First-principles data

| Formula | Symmetry | System | Functional | Result | observed |
|---|---|---|---|---|---|
| AlN | F-43m | - | PBE+D3 | static dielectric constant κ 8.5 | AlN (F-43m): static permittivity = 8.07 (film, from the ellipsometric dielectric function) |
| thorium titanate | No. 15 | - | DFT (r2SCAN) | static dielectric constant κ 34.0 | - |
| Ga8P3As5 | P2 | - | DFT-LDA | theoretical E_g^dir 0.802 eV | - |
| CdVO2Se | No. 123 | - | DFT (PBE) | magnetic moment per atom 0.16 μB/atom | - |
| ordered In0.75Ga0.25N | No. 156 | +3.6% equibiaxial strain in (10-10) | vdW-DF-cx | average volume per atom 15.5 Å^3/atom | - |
| ordered Ta0.5Nb0.5P | No. 44 | +3% equibiaxial strain in (001) | DFT (r2SCAN) | average volume per atom 16.5 Å^3/atom | - |
| WZ aluminum arsenide | - | - | vdW-DF-cx | average volume per atom 23.1 Å^3/atom | AlAs (F-43m): volume = 22.67 Å³/atom (diffraction) |
| ordered Si0.5Ge0.5 | No. 6 | -0.8% [010] uniaxial strain | Tersoff (force field) | elastic strain energy 0.589 meV/atom; applied uniaxial stress (σ > 0 for tension) -1.125 GPa | - |
| MnNiGaO4 | No. 74 | - | PBE+U | formation energy per atom -1.80 eV atom⁻¹ | - |
| zinc silicon nitride | No. 156 | - | DFT (PBEsol) | average volume per atom 10.5 Å^3/atom | - |
| w-boron nitride | No. 186 | - | HSEsol | theoretical E_g^dir 9.906 eV | BN (hexagonal (h-BN), P63/mmc): smallest direct gap = 6.45 eV (film, doped, 300 K, photocurrent excitation spectroscopy) |
| ordered Sn0.75Ge0.25O2 | No. 65 | - | DFT (PBE) | lowest optical-branch frequency at the BZ center (negative for an imaginary mode) 112.8 1/cm | - |